We ran DFT-LDA on the (11-20) surface of Sc2ZrWRu4 [R-3m] and found that its work function is 4.4 eV.

We ran HSE06 hybrid DFT on Al2O6Te [#150] and found that its theoretical direct band gap is 5.07 eV and its theoretical E_gap with SO coupling is 5.08 eV.

We ran r2SCAN meta-GGA on the (0001) surface of Bi2Na7Nb5O21 [#146] and found that its E_surf is 0.4 J/m^2.

When C6Hf5Nb [#12] is calculated with r2SCAN meta-GGA, the shear modulus is 205 GPa and the elastic modulus (E) is 487 GPa.

We ran r2SCAN meta-GGA on CdO42P12Tl23 [#146] and found that its E_form is -1.8 eV per atom.

When Ir2MgSc [#225] is calculated with r2SCAN meta-GGA, the average volume per atom is 16 Å3/atom.

We ran r2SCAN meta-GGA on Nb5Rh6Sb6 [#8] and found that its net magnetic moment μ is 0.0 μB/atom.

When La3N6Ti2 [#139] is calculated with r2SCAN meta-GGA, the average volume per atom is 15 Å3/atom.

When the (001) surface of Rh5CuIn6 [Pmmn] is calculated with r2SCAN meta-GGA (remark: on (001), nearest to Rh), the energy barrier for dissociating gaseous H2 on the surface (r²SCAN) is 0.12 eV.

We ran r2SCAN meta-GGA on the (1 1 2) surface of Be8Ge15N32PbZn8 [#81] (remark: may be polar) and found that its E_surf is 2.5 J/m^2.

We ran r2SCAN+D4 on 1T-TiS2 [P-3m1] and found that its incompressibility is 39 GPa. As measured, it has a bulk modulus of 45.9 GPa (by x-ray diffraction under pressure).

We ran r2SCAN meta-GGA on GaRbS6Si2 [#1] and found that its net magnetic moment μ is 0.0 μB/atom.

When NiPb26S27 [#160] is calculated with r2SCANh (remark: the magnetic order is undecided), the maximum local magnetic moment is 1.54 μ_B and the saturation magnetisation μ_0M_s is 0.02 T.

When Ge2Mo3Si4 [#71] is calculated with r2SCAN meta-GGA, the shear modulus is 180 GPa and the elastic modulus (E) is 417 GPa.

When the (11-23) surface of Fe3NiZr2 [#166] is calculated with r2SCAN meta-GGA, the E_surf is 2.3 J/m^2.

When the (111) surface of CoN [F-43m] is calculated with r2SCAN meta-GGA, the E_surf is 1.4 J/m^2.